Benchmark for Rb2KInF6 (I4/m)

Volume: calculated: r2SCAN 18.67 Å³/atom; HSE06 19.21 Å³/atom; PBE 19.83 Å³/atom | experiment: 18.76 Å³/atom (270 K, diffraction)
Lattice constant a: calculated: HSE06 6.42 Å; r2SCAN 6.35 Å | experiment: 6.421 Å (270 K, X-ray powder diffraction); 6.421 Å (270 K, diffraction)
Lattice constant c: calculated: r2SCAN 9.262 Å; HSE06 9.313 Å | experiment: 9.101 Å (270 K, diffraction)